When BaNi2P2 (I4/mmm, no. 139) (under 3 GPa) is calculated with DFT (PBEsol), the mean density of states in a window of roughly ±0.2 eV centred on E_F is 0.727 states/eV per atom.
We ran HSE06 hybrid DFT on In2La3 (Immm, no. 71) (-3.6% biaxial (010) strain at constant perpendicular cell length) and found that its mean density of states in a window of roughly ±0.2 eV centred on E_F is 0.577 states/eV per atom, its E_strain is 27.07 meV per atom and its mean in-plane stress σ_∥ (positive = tensile) is -4.045 GPa.
When AlCaRhSi2 (I-4m2, no. 119) is calculated with DFT (PBEsol), the mean density of states in a window of roughly ±0.2 eV centred on E_F is 0.304 states/eV per atom, the shear modulus (VRH average) is 64.88 GPa, the E_Hill is 163.7 GPa, the elastic stiffness constant C11 is 176.5 GPa, the elastic stiffness constant C12 is 66.38 GPa and the elastic stiffness constant C13 is 81.41 GPa.
We ran WC on AlInScSn (Pmmm, no. 47) and found that its mean density of states in a window of roughly ±0.2 eV centred on E_F is 0.453 states/eV per atom.
We ran vdW-DF2 on LaRuSi3 (I4mm) and found that its mean density of states in a window of roughly ±0.2 eV centred on E_F is 0.432 states/eV per atom.
We ran DFT-LDA on Ni2Pt7 (P-31m, no. 162) (under 2.5 GPa) and found that its mean density of states in a window of roughly ±0.2 eV centred on E_F is 1.693 states/eV per atom, its spin polarization near the Fermi level is -38.49 % and its maximum spin magnetic moment on a single atom is 0.825 μ_B.
When CsTe3V (C2221, no. 20) is calculated with DFT (PBEsol), the mean density of states in a window of roughly ±0.2 eV centred on E_F is 0.273 states/eV per atom.
We ran LDA (VWN) on CaIrPtSi2 (I-4m2, no. 119) and found that its mean density of states in a window of roughly ±0.2 eV centred on E_F is 0.390 states/eV per atom.
When BaCuNi (P-6m2, no. 187) is calculated with DFT-LDA, the mean density of states in a window of roughly ±0.2 eV centred on E_F is 0.633 states/eV per atom and the Fermi-surface average of v_F is 3.825 10⁵ m/s.
We ran mBEEF on Ni4PdPt (F-43m, no. 216) (remark: doubtful: the cell isn't fully relaxed) and found that its mean density of states in a window of roughly ±0.2 eV centred on E_F is 0.945 states/eV per atom, its spin polarization near the Fermi level is -71.12 % and its maximum spin magnetic moment on a single atom is 0.755 μ_B.
When unstrained Ta (Im-3m) is measured, the plasma energy is 7.2 eV (295 K, Drude fit) and the plasma energy is 6.2 eV. We ran AM05 on α-elemental tantalum (+1% [001] uniaxial strain) and found that its mean density of states in a window of roughly ±0.2 eV centred on E_F is 1.359 states/eV per atom, its Fermi-surface average of v_F is 5.884 10⁵ m/s, its ħω_p (directional average) is 8.828 eV, its in-plane Drude plasma frequency is 8.881 eV, its free-carrier plasma energy in the c direction is 8.720 eV and its orientation-averaged ρλ product is 4.256 10⁻¹⁶ Ω m².
We ran HSE06 hybrid DFT on Pd2RhAl (P4/mmm) and found that its mean density of states in a window of roughly ±0.2 eV centred on E_F is 0.692 states/eV per atom, its Fermi-surface average of v_F is 4.876 10⁵ m/s, its shear modulus (VRH average) is 63.98 GPa, its E_Hill is 173.3 GPa, its elastic stiffness constant C11 is 242.0 GPa and its elastic stiffness constant C12 is 183.7 GPa.
We ran TM on Ni2Ge (Pmmn) and found that its mean density of states in a window of roughly ±0.2 eV centred on E_F is 0.404 states/eV per atom.
We ran SG4 on AlSr (Cmcm, no. 63) and found that its mean density of states in a window of roughly ±0.2 eV centred on E_F is 0.912 states/eV per atom and its Fermi-surface average of v_F is 3.125 10⁵ m/s.
When NbPt6Ti (P4/mmm, no. 123) is calculated with HSE06 hybrid DFT, the mean density of states in a window of roughly ±0.2 eV centred on E_F is 0.668 states/eV per atom.
We ran WC on Ca2LaS3 (P-3m1, no. 164) and found that its mean density of states in a window of roughly ±0.2 eV centred on E_F is 0.285 states/eV per atom.
We ran HSE12s+SOC on AsC2SeTi4 (P-6m2, no. 187) and found that its mean density of states in a window of roughly ±0.2 eV centred on E_F is 0.310 states/eV per atom.
When AgNTi2Zr (P4/mmm, no. 123) (-1% [110] uniaxial strain) is calculated with HSE06 hybrid DFT, the mean density of states in a window of roughly ±0.2 eV centred on E_F is 0.464 states/eV per atom, the E_strain is 1.229 meV per atom and the axial stress under uniaxial loading (tensile positive) is -2.720 GPa.
We ran HSEsol on RhSrZn (P-6m2, no. 187) and found that its mean density of states in a window of roughly ±0.2 eV centred on E_F is 0.289 states/eV per atom and its Fermi-surface average of v_F is 8.752 10⁵ m/s.
We ran HSE06 hybrid DFT on AlNbTiW (P4mm, no. 99) (under 7.5 GPa) and found that its mean density of states in a window of roughly ±0.2 eV centred on E_F is 0.363 states/eV per atom and its Fermi-surface average of v_F is 3.171 10⁵ m/s.
When CuSn2 (Pnnm, no. 58) is calculated with AM05, the mean density of states in a window of roughly ±0.2 eV centred on E_F is 0.377 states/eV per atom.
When Hf4SiP (I422) is calculated with WC, the mean density of states in a window of roughly ±0.2 eV centred on E_F is 0.339 states/eV per atom.
When WC-type zirconium monosulfide (-1% (10-10) biaxial strain) is calculated with r2SCAN meta-GGA, the mean density of states in a window of roughly ±0.2 eV centred on E_F is 0.086 states/eV per atom, the E_strain is 3.138 meV per atom and the mean in-plane stress σ_∥ (positive = tensile) is -2.876 GPa.
We ran HSE06 hybrid DFT on Ga3PtSi2Y3 (P-62m, no. 189) and found that its mean density of states in a window of roughly ±0.2 eV centred on E_F is 0.357 states/eV per atom.
We ran LAK on C2GeMo4Sb (P-6m2, no. 187) and found that its mean density of states in a window of roughly ±0.2 eV centred on E_F is 0.493 states/eV per atom.
We ran TPSS on ZnZrNi2 (P4/mmm) and found that its mean density of states in a window of roughly ±0.2 eV centred on E_F is 0.744 states/eV per atom and its Fermi-surface average of v_F is 3.448 10⁵ m/s.
We ran HSE06 hybrid DFT on RhSiTi (P63/mmc, no. 194) and found that its mean density of states in a window of roughly ±0.2 eV centred on E_F is 0.422 states/eV per atom, its shear modulus (VRH average) is 69.82 GPa, its E_Hill is 188.6 GPa, its elastic stiffness constant C11 is 368.5 GPa, its elastic stiffness constant C12 is 172.4 GPa and its elastic stiffness constant C13 is 137.1 GPa.
When GaIrLa2Sb (P4/mmm, no. 123) (at the lattice parameters of La2CoGaSb) is calculated with HISS, the mean density of states in a window of roughly ±0.2 eV centred on E_F is 0.382 states/eV per atom.
When Hf2NiIr (Fm-3m) is calculated with HSE06 hybrid DFT, the mean density of states in a window of roughly ±0.2 eV centred on E_F is 0.567 states/eV per atom.
When zinc diphosphide (ZnP2) (P63/mmc, no. 194) is calculated with HSE06 hybrid DFT (remark: doubtful), the mean density of states in a window of roughly ±0.2 eV centred on E_F is 0.303 states/eV per atom.
We ran DFT-LDA on AlGeZr (P-62m, no. 189) and found that its mean density of states in a window of roughly ±0.2 eV centred on E_F is 0.659 states/eV per atom.
When tantalum monoboride (TaB) (Cmcm, no. 63) (+0.75% [001] uniaxial strain) is calculated with PBEsol+SOC, the mean density of states in a window of roughly ±0.2 eV centred on E_F is 0.203 states/eV per atom and the Fermi-surface average of v_F is 5.999 10⁵ m/s.